Simulation summary

ScNbO₄ (#109) was studied in G0W0 with the Bethe-Salpeter equation (from r²SCAN) (remark: estimated for the indirect exciton, with the direct one at 3.90 eV), where its computed optical band gap (G0W0-BSE) equals 3.72 eV. In the lab, ScNbO4 (P2/c) shows an optical gap of 4.8 eV (from a fit with excitons, not a Tauc plot, at room temperature, by diffuse reflectance, on a powder).